Computed values

We ran RPBE on ZnPb4Se4S4 in R3m and found that its volume per atom is 30.9 A^3/atom.
We ran revTPSS on WSeO₆ in P4mm (remark: doubtful) and found that its harmonic average of the effective mass of holes over crystal directions is 1.450 m₀.
When Fe3NiN in Pm-3m (at 3 GPa) is calculated with PBEsol, the DOS(E_F) is 1.361 states/eV per atom, the spin polarisation of the electronic states near the Fermi level is -39.21 % and the max. atomic spin moment m_s is 1.910 μB.
We ran PBE on ReWMoO9 in P2/m and found that its volume per atom is 15.0 A^3/atom.
When H2TeO4 in P212121 (-1.5% biaxial strain in the (001) plane) is calculated with r2SCAN+D3(BJ), the E(ε) − E(0) is 1.148 meV per atom and the mean biaxial stress (tension positive) is -0.851 GPa.
When RuCuAl₄ intermetallic in P4/mmm is calculated with PET-OMat-S (machine-learned potential) (remark: without LO-TO splitting), the highest-frequency Γ mode without LO–TO splitting is 382 cm^-1.
We ran PBE+U on the rubidium iron fluoride Rb₃Fe₂F₇ in I4/mmm and found that its max. atomic spin moment m_s is 3.770 μB.
In the lab, Al0.5In0.5N (alloy, wurtzite, P63mc) shows an optical gap of 2.56 eV (film, sputtered on sapphire, degenerate n-type 10^20-10^21 cm-3, Burstein-Moss shifted). When InAlN2 in R-3m is calculated with GW (G0W0 from PBE), the calculated lowest direct band-gap energy E_dir is 3.284 eV.
Experiment gives unstrained Ba2LaNbO6 (C2/m) a volume of 15.61 Å³/atom (300 K, diffraction). We ran PET-OMAD-S (machine-learned potential) on the barium lanthanum niobium oxide Ba₂LaNbO₆ in C2/m (under biaxial strain of -2% in the (001) plane) and found that its volume per atom is 15.8 A^3/atom.
We ran PBE on CsCl-type RuNb (remark: without LO-TO splitting) and found that its highest-frequency Γ mode without LO–TO splitting is 117 cm^-1.
When the lithium iron niobium oxide Li₃Fe₃NbO₈ in R3̄m is calculated with PBE (remark: doubtful), the D(E) averaged from about 0.4 eV below to about 0.4 eV above E_F is 0.329 states/eV per atom and the spin polarisation of the electronic states near the Fermi level is -76.27 %.
We ran rev-vdW-DF2 on fluorite-type CoSi₂ in Fm3̄m (under biaxial strain of +1.6% in the (001) plane) and found that its lowest zone-centre optic mode frequency (negative when imaginary) is 308.6 cm^-1.